Calculated properties

hybrid DFT (HSE06) run on bismuth selenoiodide [Pnma] finished: theoretical band gap = 2.13 eV [expt.: optical gap 1.32 eV (light polarised E perpendicular to c)]
r2SCAN+rVV10 run on Cd2SeCl2 [P-3m1] finished: energy of formation = -1.11 eV per atom
DFT (r2SCAN) run on Pb2(BO3)F [Cm] finished: volume = 17.1 Å³ per atom [expt.: Pb2(BO3)F (P63/m): volume 15.75 Å³/atom (296 K, diffraction)]
r2SCAN, at 300 K with vibrations run on DyOsB2 [Pnma] finished: volume at 300 K with vibrations by r2SCAN = 12.49 Å³ per atom
DFT (r2SCAN) run on Th3Cd2C [P4_132] finished: root-mean-square Fermi velocity = 1.66 10⁵ m/s
r2SCAN+rVV10 run on RbKAsP2 [Fmmm] finished: volume = 30.8 Å³ per atom
DFT (r2SCAN) run on ZrNb [P4/mmm] finished: energy of formation = 0.06 eV per atom
DFT-PBE run on AgZnPS4 [I-4] finished: volume = 22.9 Å³ per atom [expt.: AgZnPS4 (Pna21): volume 20.59 Å³/atom (diffraction)]
DFT (r2SCAN) run on YAlSeO6 [P312] finished: theoretical band gap = 3.68 eV
PBEsol, harmonic run on Y3AlBr3 [Pm-3m], element: Y finished: lowest optical phonon at Γ (negative if imaginary) by PBEsol = 52 cm⁻¹, highest phonon at Γ without the LO shift by PBEsol = 303 cm⁻¹, lowest phonon among the waves that double the cell (negative if imaginary) by PBEsol = 34 cm⁻¹, most imaginary phonon (negative, or 0 if there is none) by PBEsol = 0 cm⁻¹, top of the phonon spectrum by PBEsol = 312 cm⁻¹, mean phonon frequency by PBEsol = 141 cm⁻¹
a relaxation time of 10 fs in r2SCAN with spin-orbit coupling run on KSnAs [P6_3mc], temperature: 600, doping: 20 finished: peak power factor with electrons at 600 K for 10 fs = 50.9 μW/(cm K²), peak power factor with holes at 600 K for 10 fs = 14.2 μW/(cm K²)
r2SCAN+rVV10 run on BaCa2Bi2 [Pnma] finished: density = 5.58 g/cm³, cohesive energy = 3.37 eV/atom
r2SCAN+rVV10 with independent particles and HSE06's gap, at 589 nm run on tritin tetroxide [P2_1/c] finished: birefringence at 589 nm, if that lies below the direct gap = 0.195, refractive index at 589 nm, if that lies below the direct gap = 2.53
DFT (r2SCAN) run on LaAgO3 [Pnma] finished: density = 6.87 g/cm³, energy above competing phases = 58 meV/atom, cohesive energy = 5.00 eV/atom
r2SCAN+rVV10 run on LuMoN3 [Pna21] finished: net moment = 0.00 μB per atom
DFT-PBEsol run on Ba2BiO2(AsO4) [Cmc21] finished: theoretical least direct gap = 3.02 eV